{"compound": "LiMnNp2O8", "space_group": "Cmmm", "method": "r²SCAN", "effective mass of electrons along the crystallographic b axis [m_0]": 1.5, "m_e*[100] [m_0]": 20}
{"compound": "Ca2Rh2CuSi3", "space_group": "Amm2", "method": "r²SCAN", "bulk modulus B [GPa]": 113}
{"compound": "Ba3SrPd8", "space_group": "R3m", "method": "r²SCAN", "average Bader volume of Ba [Å^3]": 23.1, "average Bader volume of Sr [Å^3]": 17.8, "average Bader volume of Pd [Å^3]": 20.8}
{"compound": "NbO2Cl", "space_group": "Pnma", "method": "HSE06", "theoretical smallest direct band-gap energy E_g,dir [eV]": 3.45, "theoretical E_g^SOC [eV]": 3.43}
{"compound": "Rb3KAg2P2", "space_group": "Pm", "method": "r2SCAN+rVV10", "CBM effective mass [m_0]": 0.41}
{"compound": "C4H10CdN6OS2", "space_group": "P2/c", "method": "r2SCAN+rVV10", "theoretical bandgap [eV]": 4.03}
{"compound": "La2CoPdN", "space_group": "P4/mmm", "method": "r²SCAN", "ε_2^inter(3 eV)": 9.6, "ε_2^inter(5 eV)": 7.7}
{"compound": "Sr5Rh14B10", "space_group": "Fmmm", "method": "r²SCAN", "G [GPa]": 98.2, "modulus of elasticity in tension [GPa]": 250, "ν": 0.27, "D_calc [g/cm^3]": 8.27, "hydrostatic bulk modulus [GPa]": 183, "A_U": 0.09}
{"compound": "Rb2SeO3", "space_group": "P321", "method": "r²SCAN", "formation energy per atom [eV per atom]": -1.58, "experiment": "Rb2SeO3 (phase not stated): formation enthalpy = -973.17 kJ/mol (powder, 298.15 K, solution calorimetry)"}
{"compound": "Ba2TeF2", "space_group": "I4/mmm", "method": "r2SCAN+rVV10", "bandgap pressure coefficient α_P [meV/GPa]": 20.3, "theoretical derivative of the band gap with respect to ln V [eV]": -0.90, "theoretical hydrostatic deformation potential of the lowest direct gap (dE/d ln V) [eV]": -0.79, "hydrostatic bulk modulus [GPa]": 44.6}
{"compound": "CrRh2Zn", "space_group": "P4/mmm", "method": "r²SCAN", "mean Cr spin moment together with the spin it induces in its surroundings [μ_B]": 2.54}
{"compound": "Pu2Br4F", "space_group": "R-3m", "method": "r2SCAN+U", "2p-projected electron count per F site in the occupied bands": 5.4, "F 2p-band center vs. E_F (occupied states) [eV]": -6.92}
{"compound": "CrFe2SnC", "space_group": "C2/m", "method": "r²SCAN", "elastic stiffness constant C44 [GPa]": 55.8, "elastic stiffness constant C55 [GPa]": 70.0, "elastic stiffness constant C66 [GPa]": 85.1, "elastic stiffness constant C15 [GPa]": 3.1, "elastic stiffness constant C25 [GPa]": 5.2, "elastic stiffness constant C35 [GPa]": -1.3}
{"compound": "ScZr2TiBi2", "space_group": "I4mm", "method": "r²SCAN", "partial DOS of Sc 3d states at E_F per eV and Sc atom": 0.95, "partial DOS of Zr 4d states at E_F per eV and Zr atom": 1.11, "partial DOS of Ti 3d states at E_F per eV and Ti atom": 1.16, "partial DOS of Bi 6s states at E_F per eV and Bi atom": 0.007, "partial DOS of Bi 6p states at E_F per eV and Bi atom": 0.11}
{"compound": "Cs2BaZnBi2", "space_group": "Pmc21", "method": "r2SCAN+rVV10", "Zn–Bi nearest-neighbor distance [Å]": 2.73, "Ba–Bi nearest-neighbor distance [Å]": 3.58, "Cs–Bi nearest-neighbor distance [Å]": 3.69}
{"compound": "Ti4C2PS", "space_group": "P-6m2", "method": "r²SCAN", "mean imaginary part of the interband dielectric function from 800 to 2500 nm": 26}
{"compound": "LiSrSeI", "space_group": "R-3m", "method": "r2SCAN+rVV10", "theoretical bandgap [eV]": 3.54}
{"compound": "Ba6Sb2PI3", "space_group": "C2/m", "method": "r2SCAN+rVV10", "5p-projected electron count per Ba site in the occupied bands": 6.0, "normalized first moment of the occupied Ba 5p projected density of states about the VBM [eV]": -13.17, "5s-projected electron count per Sb site in the occupied bands": 1.8, "normalized first moment of the occupied Sb 5s projected density of states about the VBM [eV]": -7.23, "5p-projected electron count per Sb site in the occupied bands": 5.0, "normalized first moment of the occupied Sb 5p projected density of states about the VBM [eV]": -0.39}
{"compound": "Zr2PdZn2", "space_group": "P4/mbm", "method": "r²SCAN", "bare intraband plasma frequency ħω_p [eV]": 3.34, "lowest of the three principal unscreened plasma energies [eV]": 2.37, "lowest plasmon frequency [eV]": 14.50, "Q_LSP (−ε′/ε″) at 633 nm": 0.13, "α_s (opaque sample) [%]": 44, "T_vis of a 10 nm film [%]": 27}
{"compound": "K6AuH2F3", "space_group": "C2/m", "method": "r²SCAN", "m*_DOS (electrons) [m_0]": 0.60, "conduction-band effective DOS at 300 K [per cm³]": 1.2e+19, "energy separation between the two lowest conduction bands [eV]": 0.74, "effective hole mass [m_0]": 3.6, "valence-band density-of-states effective mass [m_0]": 10, "effective valence band density of states (300 K) [per cm³]": 8.1e+20}
{"compound": "Hf5MnCo6", "space_group": "Immm", "method": "r²SCAN", "V/N [Å³ per atom]": 15.3}
{"compound": "HfNi2Zn", "space_group": "Fm-3m", "method": "r²SCAN", "reflectivity (450 nm) [%]": 34, "reflectivity (550 nm) [%]": 51, "reflectivity (633 nm) [%]": 44, "reflectivity (650 nm) [%]": 42}
{"compound": "CaLaGaO4", "space_group": "Pnma", "method": "HSE06", "theoretical bandgap [eV]": 5.14}
{"compound": "Ta2V3P2", "space_group": "C2/m", "method": "r²SCAN", "CIE 1976 lightness": 78, "CIELAB a*": 3, "b* (CIELAB color)": 3, "colour coordinate C* (CIELAB)": 4}
{"compound": "La2Pt4Sn3Ge", "space_group": "P-4m2", "method": "r²SCAN", "5s-projected electron count per Sn site in the occupied bands": 1.4, "Sn 5s-band center vs. E_F (occupied states) [eV]": -8.04, "5p-projected electron count per Sn site in the occupied bands": 2.7, "Sn 5p-band center vs. E_F (occupied states) [eV]": -3.45, "4s-projected electron count per Ge site in the occupied bands": 1.5, "Ge 4s-band center vs. E_F (occupied states) [eV]": -8.93}
{"compound": "Na2CeSbSe4", "space_group": "P2/m", "method": "r2SCAN+rVV10 shifted to the HSE06 gap", "refractive index at 589 nm nearly normal to the ab plane": 2.60, "index of refraction at 589 nm along a principal axis tilted 3° from a": 2.87, "n (E ∥ b, λ = 589 nm)": 2.94}
{"compound": "Zr6ZnAl", "space_group": "P4/mmm", "method": "r²SCAN", "Zr–Al nearest-neighbor distance [Å]": 3.08, "Zr–Zn nearest-neighbor distance [Å]": 3.08, "shortest Zr–Zr distance [Å]": 3.08}
{"compound": "Mg3Si4O10(O2)", "space_group": "Cc", "method": "r2SCAN+rVV10", "average Bader volume of Mg [Å^3]": 4.5, "average Bader volume of Si [Å^3]": 2.8, "average Bader volume of O [Å^3]": 16.3}
{"compound": "SmCu2Si2", "space_group": "I4/mmm", "method": "r²SCAN", "V/N [Å³ per atom]": 16.0}
{"compound": "Cu2CoSnS4", "space_group": "I-42m", "method": "r²SCAN", "bulk-to-shear modulus ratio": 2.39, "speed of longitudinal sound waves [km/s]": 5.12, "shear wave velocity [km/s]": 2.65, "mean acoustic wave velocity [km/s]": 2.97, "Debye temperature T_D [K]": 329, "glass limit of κ_lat [W/(m·K)]": 0.80, "experiment": "longitudinal speed of sound = 4.398 km/s (stannite, ceramic, 97% dense, 300 K, ultrasonic), transverse speed of sound = 2.289 km/s (stannite, ceramic, 97% dense, 300 K, ultrasonic), mean speed of sound = 2.562 km/s (polycrystal, 97% dense, ultrasonic), Debye temperature = 276.4 K (stannite, ceramic, 97% dense, 300 K, from elastic constants, ultrasonic)"}
{"compound": "Sr6Si2O", "space_group": "P21/c", "method": "r²SCAN", "number of interstitial electrons per formula unit": 0.86}
{"compound": "PtTeICl", "space_group": "P21/m", "method": "HSE06", "theoretical smallest direct band-gap energy E_g,dir [eV]": 1.15, "theoretical E_g^SOC [eV]": 0.51, "theoretical spin-orbit-corrected direct band-gap energy [eV]": 1.07}